Computed values

We ran revPBE on cubic ZrO2 (space group Fm-3m) and found that its electron effective mass is 0.81 electron masses.
We ran DFT-r2SCAN on Ni6Pt2GeSi7 (space group Pm) ((001)-plane biaxial strain: -1%) and found that its volume is 12.8 Å³ per atom.
When NbNaSeS (space group P-6m2) (-0.75% [0001] uniaxial strain) is calculated with MACE-MPA-0 (machine-learned potential), the volume is 19.5 Å³ per atom.
We ran DFT-PBEsol on HfZr2N3 (space group C2/m) and found that its density of states within about 0.4 eV of the Fermi level is 0.315 states/eV per atom.
When Pb6S5Se (space group C2/m) (+3% (001) biaxial strain, out-of-plane dimension fixed) is calculated with DFT-PBEsol, the energy relative to the unstrained cell is 18.58 meV/atom and the mean in-plane stress, positive in tension is 3.567 GPa.
We ran EAM (force field) on Au2Pt3Ag (space group C2) (+1.6% (001) biaxial strain, out-of-plane dimension fixed) and found that its energy relative to the unstrained cell is 10.95 meV/atom and its mean in-plane stress, positive in tension is 6.552 GPa.
We ran DFT-r2SCAN on Co7W (space group Pmm2) and found that its density of states within about 0.2 eV of the Fermi level is 0.872 states/eV per atom, its spin polarisation near the Fermi level is -45.28 % and its largest spin moment on one atom is 1.974 μB.
When barium ditelluride (space group I4/mcm) ((001)-plane biaxial strain: +1%) is calculated with PET-OMAD-S (machine-learned potential) (remark: without LO-TO splitting), the highest zone-center phonon is 172 cm⁻¹.
We ran DFT-PBE on Sn2HfPb3O9 (space group P4/mmm) (under 10 GPa) and found that its volume is 13.4 Å³ per atom.
When Rh6MoW (space group P-6m2) is calculated with DFT-PBE, the formation energy is -0.27 eV per atom.
We ran DFT (LDA) on 1T-TiSe2 (space group P-3m1) (+0.5% biaxial strain in the (0001) plane) and found that its density of states within about 0.2 eV of the Fermi level is 0.324 states/eV per atom and its mean Fermi velocity is 4.160 10⁵ m/s.
We ran B3LYP on CuAuCs2O2 (space group C2/m) and found that its calculated band gap is 2.63 eV.
We ran DFT-HSE06 on CrNbN2 (space group Imma) and found that its magnetic moment is 0.59 μB per atom.
We ran DFT-PBEsol on In4O4SSe (space group Pmmm) (-1% biaxial strain in the (001) plane) and found that its longest distance from In to its first shell of neighbours is 2.228 Å and its strain normal to the (001) plane is 0.839 %.
We ran DFT-PBE on hexagonal CsMgCl3 (space group P63/mmc) (-0.5% biaxial strain in the (0001) plane) and found that its volume is 29.8 Å³ per atom.
We ran vdW-DF-cx on GaAl2N2As (space group P21) and found that its calculated band gap is 1.99 eV.
We ran PBE0@PBE on a two-dimensional (2D) nanosheet of Pt3TeS2Se3 and found that its calculated band gap is 2.53 eV.
We ran DFT-r2SCAN on lutetium pyrosilicate (space group Fd-3m) and found that its volume is 9.8 Å³ per atom. In the lab, Lu2Si2O7 (C2/m) shows a volume of 12.51 Å³/atom (293 K, diffraction).
When a sheet of NiH2O2 is calculated with DFT-HSE06, the largest spin moment on one atom is 1.685 μB.
When Cu3VO4 (space group I-42m) (+3% uniaxial strain along [100], other dimensions held) is calculated with DFT-PBE, the energy relative to the unstrained cell is 3.750 meV/atom and the uniaxial stress, positive in tension is 3.695 GPa.
When GeSi3 (space group P-4m2) ((100)-plane biaxial strain: +3.6%) is calculated with DFT-r2SCAN, the volume is 22.0 Å³ per atom.
When silver nitrite (space group Imm2) is calculated with rVV10, the volume is 13.6 Å³ per atom. When it is measured, the volume is 14.10 Å³/atom (diffraction).
When Ni3Au (space group Imm2) is calculated with DFT (LDA), the magnetic moment is 0.38 μB per atom. In the lab, Ni0.75Au0.25 (alloy, Fm-3m) shows a saturation moment per atom of 0.32 μB (quenched solid solution, from saturation magnetisation extrapolated to 0 K).
When zinc aluminate spinel (+1.5% [111] uniaxial strain) is calculated with HSE06@PBE, the calculated band gap is 5.78 eV.